formula	space group	case	method	remark	result	experimental value
B1 N1	P-6m2	neutral missing N atom (VN) (site 1 of 2), 36-atom cell	B3LYP	-	calculated widest gap in the density of states around E_F 2.979 eV; calculated E_LUMO − E_HOMO 1.092 eV; net spin magnetisation per cell 0.998 Bohr magnetons; maximum atom-resolved spin moment 0.100 Bohr magnetons	undoped B1 N1 (P-6m2): optical gap = 6.04 eV (deep-UV cryogenic micro-photoluminescence of the exciton)
Zr2Ni	I4/mcm	-	PBEsol	-	lattice parameter a 6.423 Å; cell length c 5.148 Å; crystallographic density D_x 7.543 g/cm^3; nearest-neighbor distance averaged over all atoms 2.676 Å; minimum atomic pair distance r_min 2.574 Å	a = 6.487, c = 5.266 Å (diffraction), density = 7.234 g/cm³ (single crystal, 293 K)
4H-SnS2	P63mc	substitutional Se impurity at the S site (SeS) (site 1 of 2), 1 in 16	PBE+D3(BJ)	-	lattice parameter a 3.676 Å; cell length c 11.69 Å; doped-site bond distance d_avg, averaged over the 3 nearest neighbours 2.689 Å; per-atom volume change ΔV/V_0 1.008 %	-
ordered LiGaSi0.5Ge0.5	P-4m2	-	optB86b-vdW	-	near-Fermi-level density of states (DOS, window half-width ≈ 0.4 eV) 0.053 states/eV per atom; ΔE_mix vs. F-43m LiGaSi and F-43m LiGaGe 3.040 meV per atom	-
As2 Nb1(010) surface	C2/m	5.1 Å film	PBE	-	work function Φ 4.40 eV	-
ordered HfMo0.5W0.5Fe4	P3m1	-	r2SCAN	-	net magnetic moment μ 1.40 Bohr magnetons per atom	-
Si1 Ti1	Cmmm	neutral H at an interstitial site (H_i), 32-atom cell	PBEsol	-	near-Fermi-level density of states (DOS, window half-width ≈ 0.4 eV) 0.576 states/eV per atom	-
In3GaN4	Pm	-	PBEsol	-	lattice parameter a 5.586 Å; b-axis lattice constant 3.438 Å; cell length c 5.989 Å; crystallographic density D_x 6.788 g/cm^3; nearest-neighbor distance averaged over all atoms 2.049 Å; β (conventional cell) 90.10 °	-
Hf2ZrTiO8	P1	-	PBEsol	-	mean high-frequency relative permittivity 5.572; polarization-averaged long-wavelength refractive index 2.361	-
Mg1 O3 Si1(100) surface	C2/m	15.5 Å film	MACE-MPA-0 (machine-learned potential)	-	surface energy γ 0.86 J m⁻²	-
CoNiSi2	Pmn21	under -1.5% of biaxial strain in the (100) plane (on the ordered crystal's own axes)	LDA	-	near-Fermi-level density of states (DOS, window half-width ≈ 0.4 eV) 0.311 states/eV per atom	-
Al2PAs	R3m	(11-20) surface, 17.7 Å film	PW91	-	conduction band minimum below the vacuum level 4.51 eV	-
Cu2 O2 Sr1	I41/amd	substitutional N impurity at the O site (NO), 12.5% N	RPBE	-	calculated widest gap in the density of states around E_F 1.397 eV; calculated E_LUMO − E_HOMO 0.000 eV	Cu2 O2 Sr1 (I41/amd): band gap = 3.2 eV (p-type)
C49-TiSi2	-	-	PBEsol	-	near-Fermi-level density of states (DOS, window half-width ≈ 0.2 eV) 0.256 states/eV per atom	-
C1 Hf2 O1	R-3m	-	r2SCAN	doubtful: it includes the strain energy of another functional's geometry	formation energy per atom -1.91 eV/atom	-
AlB2-type HfB2	-	-	PBEsol	-	lattice parameter a 3.125 Å; cell length c 3.452 Å	a = 3.141 Å (hexagonal)
α-Ga2O3	-	substitutional Cd impurity at the Ga site (CdGa), 25% Cd	PBEsol	-	net spin magnetisation per cell 1 Bohr magnetons; maximum atom-resolved spin moment 0.166 Bohr magnetons	-
Br1 Cs3 I2(100) surface	Cmmm	9.4 Å film	PBEsol	-	surface energy γ 0.13 J m⁻²	-
Ni1 Si1 Ta1	F-43m	neutral missing Ta atom (VTa), 24-atom cell, from the pure elements	PET-OMat-S (machine-learned potential)	-	formation energy -1.08 eV	-
CSi2O6	C2	neutral O vacancy (site 3 of 3), 36-atom cell, from the pure elements	PBEsol	-	formation energy 4.61 eV	-
Ca2AgZn	Amm2	(010) surface, 6.1 Å film	PBEsol	-	work function Φ 3.30 eV	-
Ir1 Pt1	R-3m	neutral missing Ir atom (VIr), 32-atom cell, Ir-rich	optB88-vdW	doubtful: it includes the strain energy of another functional's geometry	formation energy 1.07 eV	-
ordered Hf0.5Zr0.5C(110) surface	P4/mmm	7.0 Å film	LDA	doubtful: the k-mesh, or the interpolation on it, may be too coarse	near-Fermi-level density of states (DOS, window half-width ≈ 0.2 eV) 0.192 states/eV per atom	-
SiC	R3m	P substituting for Si, under -1% of biaxial strain in the (111) plane, 1 in 16	MS2	doubtful	net spin magnetisation per cell 0.112 Bohr magnetons; maximum atom-resolved spin moment 0.006 Bohr magnetons	-